Task: estimate the r2SCAN result for CuMnSbS4 (No. 74) (remark: without LO-TO splitting).
Answer: ω_max(Γ) 339 1/cm

Task: estimate the r2SCAN result for ErPS (Pnma) (remark: without LO-TO splitting).
Answer: ω_max(Γ) 409 1/cm

Task: estimate the r2SCAN result for SrLa4ON4 (No. 87) (remark: has imaginary modes; without LO-TO splitting).
Answer: ω_max(Γ) 403 1/cm

Task: estimate the r2SCAN+rVV10 result for Ba2GeS5 (No. 8) (remark: without LO-TO splitting).
Answer: ω_max(Γ) 494 1/cm

Task: estimate the r2SCAN result for LaCuAl3 (I4mm) (remark: without LO-TO splitting).
Answer: ω_max(Γ) 328 1/cm

Task: estimate the r2SCAN+U result for Ni3TeO6 (No. 146) (remark: without LO-TO splitting).
Answer: ω_max(Γ) 679 1/cm
Experiment gives it a highest zone-centre phonon of 693 cm⁻¹ (single crystal, 4 K, polarized Raman).

Q: What does r2SCAN+rVV10 give for Ba3Sb2O (No. 55) (remark: without LO-TO splitting)?
A: The ω_max(Γ) is 311 1/cm.

Task: estimate the r2SCAN result for Sr3La(CN2)2F5 (Cm) (remark: without LO-TO splitting).
Answer: ω_max(Γ) 2054 1/cm

Task: estimate the r2SCAN result for Na(C2H5O2N)(NO3) (Cc) (remark: without LO-TO splitting).
Answer: ω_max(Γ) 3423 1/cm

Task: estimate the r2SCAN+rVV10 result for ordered GaSb0.5P0.5 (No. 115) (remark: without LO-TO splitting).
Answer: ω_max(Γ) 332 1/cm

Q: What does r2SCAN+rVV10 give for AsPS3 (Ima2) (remark: without LO-TO splitting)?
A: The ω_max(Γ) is 675 1/cm.

Q: What does r2SCAN+U give for huntite-type SmFe3(BO3)4 (remark: without LO-TO splitting)?
A: The ω_max(Γ) is 1300 1/cm.

Q: What does r2SCAN give for CaAgO2 (No. 65) (remark: has imaginary modes; without LO-TO splitting)?
A: The ω_max(Γ) is 453 1/cm.

Task: estimate the r2SCAN+U result for Ba2SrCo2O6 (No. 166) (remark: has imaginary modes; without LO-TO splitting).
Answer: ω_max(Γ) 755 1/cm

Q: What does r2SCAN give for Bi2O2S (No. 139) (remark: has imaginary modes; without LO-TO splitting)?
A: The ω_max(Γ) is 457 1/cm.

Task: estimate the r2SCAN+U result for MgMn2Si4O12 (C2) (remark: without LO-TO splitting).
Answer: ω_max(Γ) 1077 1/cm

Task: estimate the r2SCAN+U result for PrCu3Fe4O12 (No. 204) (remark: without LO-TO splitting).
Answer: ω_max(Γ) 593 1/cm

Q: What does r2SCAN give for CsCl-type LaZn (remark: has imaginary modes; without LO-TO splitting)?
A: The ω_max(Γ) is 117 1/cm.

Q: What does r2SCAN give for CaAu5 (F-43m) (remark: without LO-TO splitting)?
A: The ω_max(Γ) is 218 1/cm.

Q: What does r2SCAN give for Na6O(SO4)2 (No. 225) (remark: without LO-TO splitting)?
A: The ω_max(Γ) is 1133 1/cm.

Task: estimate the r2SCAN+rVV10 result for Sr3Si2As4 (C2/c) (remark: without LO-TO splitting).
Answer: ω_max(Γ) 475 1/cm

Q: What does r2SCAN+rVV10 give for GaRhSe3 (No. 62) (remark: without LO-TO splitting)?
A: The ω_max(Γ) is 291 1/cm.

Q: What does r2SCAN give for LaB2C2 (No. 127) (remark: without LO-TO splitting)?
A: The ω_max(Γ) is 1284 1/cm.

Task: estimate the r2SCAN+U result for BaNi3V2O8(OH)2 (R-3m) (remark: without LO-TO splitting).
Answer: ω_max(Γ) 3259 1/cm